DFT results

| Compound | Symmetry | Method | Remark | Result | expt. |
|---|---|---|---|---|---|
| gamma′-Ni$_{3}$Al | - | B3LYP | - | net moment 0.26 μB per atom | saturation moment per atom = 0.0575 μB (L12) |
| orthorhombic NdFeO$_{3}$ | Pnma, #62 | PBE0 | 4f moments left out | spin moment of Fe 3.98 μB | ordered moment = 4.57 μB (for Fe, 43 K, neutron powder diffraction) |
| euclase (BeAlSiO$_{4}$(OH)) | - | r2SCANh | - | calculated least direct gap 7.49 eV | - |
| monoclinic CsCdInTe$_{3}$ | C2/c, #15 | r2SCAN0 | - | calculated band gap 2.99 eV | band gap = 1.78 eV (direct) |
| beta-Ag$_{2}$MoO$_{4}$ | - | revTPSS | - | energy of formation -1.04 eV per atom | formation enthalpy = -840.9 kJ/mol, or -1.245 eV per atom |
| rutile ZnF$_{2}$ | P4$_{2}$/mnm, #136 | r²SCAN | - | volume 11.5 Å³ per atom | volume = 11.56 Å³/atom (diffraction) |
| monoclinic FePS$_{3}$ | C2/m, #12 | r²SCAN | - | cohesive energy 3.79 eV per atom | - |
| orthorhombic BaCoF$_{4}$ | Cmc2$_{1}$, #36 | BLYP | - | lattice constant a 4.255 Å; lattice constant b 15.116 Å; lattice constant c 6.009 Å | a = 4.217, b = 14.657, c = 5.866 Å (296 K, diffraction, on the paper's own axes) |